Computed values

[PBEsol] YTaO4 in P21, +2% biaxial strain in the (001) plane, other dimensions held: average nearest-neighbor distance ⟨d_NN⟩ = 2.046 Å, shortest Ta–neighbor distance in the first coordination shell = 1.966 Å, distance from tantalum to the furthest atom in its first coordination sphere = 2.208 Å
[r2SCAN] cubic BaSrRu₂O₆ in Fm3̄m, No. 225, -1.5% biaxial strain in the (111) plane: net magnetic moment μ = 0.41 μ_B/atom
[PBEsol] tetragonal SnPb₄Se₅ in I4̄m2, No. 119, on the lattice of ZnPb4Se5: density of states N(E) averaged over approximately E_F ± 0.2 eV = 0.213 states/eV per atom
[r2SCAN] monoclinic HfTi₇Si₈ in Pm, No. 6, -1.6% uniaxial strain along [100]: density of states N(E) averaged over approximately E_F ± 0.4 eV = 0.353 states/eV per atom, strain energy E_s = 3.397 meV/atom, applied uniaxial stress (σ > 0 for tension) = -4.576 GPa
[PBE] rhombohedral Hf₂Ti₃C₅ in R3̄m, No. 166, +1% biaxial strain in the (0001) plane, other dimensions held: density of states N(E) averaged over approximately E_F ± 0.2 eV = 0.160 states/eV per atom, strain energy E_s = 3.991 meV/atom, mean in-plane stress (negative in compression) = 5.700 GPa
[rev-vdW-DF2] trigonal Hf₃SnS₈ in P3̄m1, No. 164 (remark: doubtful: it includes the strain energy of another functional's geometry): E_form = -1.47 eV/atom
[PW91] BeAu in Pm-3m: density of states N(E) averaged over approximately E_F ± 0.2 eV = 0.235 states/eV per atom, average electron speed at the Fermi level = 12.81 10⁵ m/s
[PBEsol] NbW3 in Cmmm: average volume per atom = 16.1 Å³ per atom
[HSE06@PBE] monoclinic Mg₅ZnO₆ in C2/m, No. 12: computed direct gap E_g,dir = 5.617 eV
[MACE-MPA-0 (machine-learned potential)] orthorhombic AlGaPAs in Pmm2, No. 25 (remark: without LO-TO splitting): maximum zone-center phonon frequency (no LO-TO splitting) = 395 1/cm
[PBE] δ′-NbN in P63/mmc: density of states N(E) averaged over approximately E_F ± 0.2 eV = 0.317 states/eV per atom, VRH shear modulus G = 181.4 GPa, Young's modulus (Voigt–Reuss–Hill average) = 454.6 GPa, relative energy E_rel (reference: I41md structure) = 125.0 meV/atom, polycrystalline Poisson's ratio ν (Hill average) = 0.253, longitudinal acoustic velocity (polycrystalline average) = 8.210 km s⁻¹ [experimental value: NbN (hexagonal epsilon-NbN, P63/mmc): shear modulus 200.5 GPa (ceramic, 300 K, ultrasonic interferometry), Poisson's ratio 0.272 (ceramic, 300 K, ultrasonic interferometry), longitudinal speed of sound 8.77 km/s (ceramic, 300 K, ultrasonic interferometry); NbN (ε, hexagonal, P63/mmc): Young's modulus 480 GPa]
[SevenNet-l3i5 (machine-learned potential)] monoclinic GeSi₃O₈ in P2/m, No. 10, +1% biaxial strain in the (001) plane: average volume per atom = 8.5 Å³ per atom
[SevenNet-l3i5 (machine-learned potential)] monoclinic ScGa₂AlN₄ in Pm, No. 6, +2% uniaxial strain along [010]: average volume per atom = 12.2 Å³ per atom
[r2SCAN] monoclinic TiPtSe₄ in P2/m, No. 10 (remark: doubtful: it includes the strain energy of another functional's geometry): E_form = -0.77 eV/atom
[WC] tetragonal SrCaAsBr in P4/mmm, No. 123 (remark: doubtful): VRH shear modulus G = 25.11 GPa, Young's modulus (Voigt–Reuss–Hill average) = 62.77 GPa, polycrystalline Poisson's ratio ν (Hill average) = 0.250, longitudinal acoustic velocity (polycrystalline average) = 4.284 km s⁻¹, v_t (polycrystal) = 2.474 km s⁻¹, θ_D from the mean sound velocity = 267.4 K
[r2SCAN] monoclinic GaSc₃N₄ in Pm, No. 6: average volume per atom = 12.9 Å³ per atom
[HSE06@PBE] germanium monoselenide (GeSe), sheet: computed E_g = 1.26 eV
[LDA] rhombohedral CdZnSeTe in R3m, No. 160, on the lattice of MgZnSeTe: computed E_g = 0.58 eV
[PET-MAD-S 1.6 (machine-learned potential)] wurtzite zinc(II) selenide in P6₃mc, No. 186, +1% biaxial strain in the (0001) plane: strain energy E_s = 1.711 meV/atom, mean in-plane stress (negative in compression) = 1.193 GPa
[B3LYP] Li3Sb in Fm-3m, -2.4% biaxial strain in the (111) plane: computed E_g = 1.67 eV [experimental value: unstrained Li3Sb (β, Fm-3m): band gap 1.25 eV]
[PBE] Fe3Co2Ni in Cmmm: net magnetic moment μ = 2.09 μ_B/atom
[PBEsol] monoclinic Sc₂Al₃BN₆ in Cm, No. 8: conduction-band effective mass = 1.27 m_e
[PBE] orthorhombic TbCr₂As₂ in Pmmn, No. 59: average volume per atom = 18.7 Å³ per atom
[PBE] cubic BTO: average volume per atom = 13.0 Å³ per atom [experimental value: volume 13.61 Å³/atom (diffraction)]
[PBE+U] monoclinic Eu₂Bi₂O₅ in P2₁/c, No. 14: average volume per atom = 17.8 Å³ per atom
[PET-MAD-S 1.6 (machine-learned potential)] tetragonal In₂AlP₂Sb in I4̄m2, No. 119, -0.75% biaxial strain in the (001) plane: lowest optical-branch frequency at the BZ center (negative for an imaginary mode) = 45.35 1/cm
[LAK] YNiC2 in Amm2, -2% biaxial strain in the (001) plane: density of states N(E) averaged over approximately E_F ± 0.2 eV = 0.301 states/eV per atom, average electron speed at the Fermi level = 3.720 10⁵ m/s, strain energy E_s = 9.543 meV/atom, mean in-plane stress (negative in compression) = -6.201 GPa
[rVV10] hexagonal WMo₃Se₈ in P6̄m2, No. 187: E_form = -0.56 eV/atom
[PBEsol] trigonal Cu₂GaAlO₄ in P3̄m1, No. 164: computed direct gap E_g,dir = 2.115 eV
[optB88-vdW] orthorhombic SrIrCd₄ in Pmma, No. 51, +3% biaxial strain in the (001) plane: density of states N(E) averaged over approximately E_F ± 0.4 eV = 0.446 states/eV per atom
[PBEsol] orthorhombic Sc₂GaAlN₄ in Imm2, No. 44: computed E_g = 0.65 eV
[PBE+D3(BJ)] trigonal Ga₂TeSe in P3m1, No. 156, +0.8% uniaxial strain along [11-20]: c-axis lattice parameter = 32.33 Å, density = 5.261 g/cm^3, average nearest-neighbor distance ⟨d_NN⟩ = 2.517 Å, shortest Ga–neighbor distance in the first coordination shell = 2.440 Å, distance from gallium to the furthest atom in its first coordination sphere = 2.647 Å, average transverse strain = -0.191 %